Simulation summary

| formula | symmetry | system | theory | remark | result | expt. |
|---|---|---|---|---|---|---|
| Ba2SrSi6 | C2/m | - | LDA | - | electronic density of states near the Fermi level (within about 0.2 eV) 0.289 states/eV per atom | - |
| CdHg4ZnSe6 | Cm, No. 8 | phosphorus at the selenium position (site 4 of 4), P doping level: 16.7% | GGA-PBE | - | calculated energy of the lowest unoccupied state relative to the highest occupied state 0.000 eV | - |
| L12 Fe3Pd(111) | - | 8.6 Å thick layer | WC | doubtful: it includes the strain energy of another functional's geometry | specific surface energy 2.13 J/m^2 | - |
| Se2SiO6 | P2_1/c, No. 14 | - | LDA | - | closest atom–atom distance 1.712 Å | - |
| AgSbO3 | P4/mbm, No. 127 | - | GGA-PBEsol | - | calculated electronic band gap 0.00 eV | AgSbO3 (R-3): optical gap = 2.5 eV (at room temperature, by spectroscopic ellipsometry, on a pressed pellet) |
| AgLiS(100) | Cmcm, No. 63 | 6.8 Å thick layer | GGA-PBE | - | EA 3.14 eV | - |
| Hf2ZrSe6 | P-3m1 | neutral Hf-on-Zr antisite, 36-atom cell, from the pure elements | SevenNet-0 (machine-learned potential) | doubtful: it includes the strain energy of another functional's geometry | formation energy -0.09 eV | - |
| HfTa7C5 | R3m, No. 160 | - | r²SCAN | - | calculated electronic band gap 0.00 eV | - |